Computed values

orthorhombic Sr2Si was studied in the RPA on formation and cohesion (on r2SCAN's orbitals), where its RPA cohesive energy equals 2.95 eV/atom and its ΔEf^RPA equals -0.44 eV/atom. Experiment gives it a formation enthalpy of -119.1 kJ/mol (powder, 298 K, Knudsen effusion mass spectrometry and weight loss).
Within r²SCAN, W is found to have a shear elastic modulus of 162 GPa and a Young's modulus of elasticity of 417 GPa. As measured, it has a shear modulus of 152 GPa (bcc) and a Young's modulus of 400 GPa (bcc).
Within the RPA on formation and cohesion (on r2SCAN's orbitals), Bi2In2Te5 in P-3m1 is found to have a RPA cohesive energy of 2.57 eV/atom.
GdFe4B in P6/mmm was studied in r²SCAN, where its shear elastic modulus equals 85 GPa and its Young's modulus of elasticity equals 213 GPa.